First-principles data

Formula, Symmetry, System, Theory, Remark, Result, measured
calcium gold copper arsenide (Ca2AuCu4As3), P-4m2, -, optB88-vdW, -, density of states within about 0.2 eV of the Fermi level 0.323 states/eV per atom, -
Ge2S2SeTe, Pm, "(100) biaxial strain, ε = +0.5%", r²SCAN+D3(BJ), -, calculated band gap 0.00 eV, -
strontium manganese molybdenum oxide (Sr2MnMoO6), I4/m, -, GGA-PBEsol, doubtful, magnetic moment 0.18 μB/atom, -
intermetallic Ti8MoWCo6, I4/mmm, -, r²SCAN, -, calculated band gap 0.00 eV, -
BaVAs2O8, C2/m, -, MVS, -, largest spin moment on one atom 1.017 μB, -
intermetallic V8Zn, I4/mmm, -0.5% uniaxial strain parallel to [100], PET-OMat-S (machine-learned potential), -, volume 13.6 Å³/atom, -
titanium selenide (TiSe), Pnma, -, GAM, -, volume 17.8 Å³/atom, volume 17.56 Å³/atom (diffraction)
In3AlN2Sb2, Pmm2, -, SCAN, -, density of states within about 0.2 eV of the Fermi level 0.281 states/eV per atom, -
Ni7AgCuSn3, Imm2, -, MACE-MPA-0 (machine-learned potential), -, lowest optical phonon at the zone centre (negative if imaginary) -54.11 cm⁻¹, -
TiTeSe2, Pm, "+3.6% uniaxial strain along [100], other dimensions held", rev-vdW-DF2, doubtful, energy relative to the unstrained cell 8.542 meV/atom, -
CBr4N2S3, Pna21, at 1 GPa, HISS, -, calculated smallest direct gap 2.522 eV, -
ordered Cd0.75Hg0.25Se, Pm, -, GGA-PBEsol, -, volume 28.3 Å³/atom, -